Computed values

We ran DFT (PBEsol) on the (11-20) facet of Ag₃Cu₂Al₂ in R3m (5.6 Å thick layer) and found that its work function is 4.13 eV.

We ran DFT (PBEsol) on a neutral Ni vacancy (next to 6 Au and 6 Ni) in Ni7Au2 in P-31m (27-atom cell, Au-rich) and found that its formation energy is 0.93 eV.

We ran HSE06 hybrid DFT on the (100) facet of La₄Pd₂Ag₅ in P2/m (14.8 Å thick layer) and found that its work function is 3.46 eV.

We ran r2SCAN meta-GGA on a neutral Va_Sc center in Sc₂C₃N₆ in C2/m (relative to the pure elements, supercell of 33 atoms) and found that its formation energy is 10.56 eV.

When the (010) facet of Sc₂Mn₂Ga₂C in C2/m (6.6 Å thick layer) is calculated with r2SCAN meta-GGA (remark: doubtful: the reference from which the result counts may be unsound), the surface energy is 1.55 J/m2.

When Rb₃NbS₂Te₂ in Fmm2 is calculated with r2SCAN meta-GGA, the electron effective mass is 1.08 m_e.

When CoNi2 in Immm is calculated with r2SCAN meta-GGA (remark: doubtful: it includes the strain energy of another functional's geometry), the formation energy is -0.02 eV/atom.

When the (100) facet of Au₈InSn₂ in C2/m (14.7 Å thick layer) is calculated with HSE06 hybrid DFT (remark: doubtful), the work function is 4.50 eV.

We ran r2SCAN meta-GGA on the (010) facet of Mg₂HfZr₃N₆ in C2/m (14.3 Å thick layer) and found that its work function is 2.83 eV.

When the (010) facet of MgCdHgTe₃ in Cm (4.6 Å thick layer) is calculated with HSE06 hybrid DFT, the surface energy is 0.19 J/m2.

We ran DFT (PBEsol) on Zr4CoIrPt2Cu4Al4 in I-42m and found that its formation energy is -0.64 eV/atom.

We ran r2SCAN meta-GGA on Sr substituting for La in CaLa3Bi4 in Pm-3m (1 in 12) and found that its substitution energy is 1.21 eV.

We ran r2SCAN meta-GGA on the (010) facet of SrCaGa₂ in Amm2 (8.5 Å thick layer) (remark: doubtful: it includes the strain energy of another functional's geometry) and found that its surface energy is 0.71 J/m2.

When a sheet of Zr2SSeTe2 in Pm (1 layer) is calculated with r2SCAN+D3(BJ) (remark: doubtful: the gap is so narrow that the bands may be crossed or inverted), the calculated smallest direct gap is 0.191 eV.

When a neutral Cu_As center in Pd₂CuAs in Fm-3m (relative to the pure elements, supercell of 32 atoms) is calculated with DFT (PBEsol) (remark: doubtful), the formation energy is 0.18 eV.

We ran PET-OMAD-S (machine-learned potential) on HfZr₃Al₂ in P-3m1 and found that its bulk modulus is 101 GPa.

When a (11-20)-oriented slab of RbRuF₆ (~8 Å thick, outermost F replaced by Br) is calculated with HSE06 hybrid DFT, the largest spin moment on one atom is 1.805 μB.

When a Hg_Au center in Ni₄AuIn in F-43m (site fraction 1/4) is calculated with rVV10 (remark: not the ground state; doubtful), the density of states within about 0.4 eV of the Fermi level is 1.188 states/eV per atom.

When a neutral Va_Fe center in VMnFeCo in F-43m (relative to the pure elements, supercell of 32 atoms) is calculated with r2SCAN meta-GGA (remark: doubtful), the formation energy is 3.10 eV.

We ran r2SCAN meta-GGA on a neutral Va_O center in AcScTeO₆ in P312 (relative to the pure elements, supercell of 27 atoms) and found that its formation energy is 3.45 eV.

When GaAl4N5 in Immm is calculated with DFT (PBEsol), the volume is 8.5 Å³/atom.

When a Te_S center (next to 1 Cu, 2 In and 1 Sn) in spinel CuInSnS₄ in Imma (site fraction 1/16) is calculated with HSE06 hybrid DFT, the calculated widest gap near the Fermi level is 0.841 eV and the calculated gap between filled and empty levels is 0.841 eV. In experiments on undoped CuInSnS4 (alloy, Fd-3m), the band gap is 1.52 eV (UV-vis-NIR spectroscopy).

We ran OFR2 on the (010) surface of Ir3Zn2Ga in Cmmm (19.1 Å film) and found that its density of states within about 0.2 eV of the Fermi level is 0.522 states/eV per atom.

We ran r2SCAN+rVV10 on the (110) facet of Ti₄WRu₃ in P4/mmm (8.6 Å thick layer) and found that its surface energy is 3.13 J/m2.

We ran r2SCAN meta-GGA on Cr₄SnS₈ in F-43m and found that its volume is 20.0 Å³/atom.

We ran r2SCAN+D3(BJ)+SOC on a neutral Cu vacancy (9-fold site) in Cu2Te in C2/m (24-atom cell, Te-rich) (remark: doubtful: it includes the strain energy of another functional's geometry) and found that its formation energy is 0.18 eV.

We ran WC on the (110) facet of half-Heusler LiMgN (8.8 Å thick layer) and found that its ionization potential is 3.77 eV.

We ran HSE06 hybrid DFT on the (111) facet of PuRh₃ in Pm-3m (6.8 Å thick layer) and found that its calculated band gap is 0.00 eV. In experiments on bulk PuRh3 (AuCu3 type, Pm-3m), the band gap is 0 eV (metallic, no gap).

We ran MACE-MPA-0 (machine-learned potential) on a neutral Va_Cr center (14-fold site) in Cr₈Ru in I4/mmm (supercell size: 27 atoms, chemical potential limit: Ru-rich) and found that its formation energy is 2.28 eV.

When the (110) facet of Ga₂PBi in I-42d (8.3 Å thick layer) is calculated with HSE06 hybrid DFT (remark: doubtful: it includes the strain energy of another functional's geometry), the surface energy is 0.52 J/m2.

When the (100) facet of Pt₄Pd₄Bi in I4/mmm (16.9 Å thick layer) is calculated with r2SCAN meta-GGA, the mean distance to the nearest neighbour is 2.745 Å, the distance between the film's outermost nuclei is 15.47 Å and the shortest distance between two atoms is 2.693 Å.

We ran DFT-LDA on an As_Ti center in tetragonal SrTiO₃ in I4/mcm (site fraction 1/8) (remark: doubtful: it includes the strain energy of another functional's geometry) and found that its substitution energy is 6.41 eV.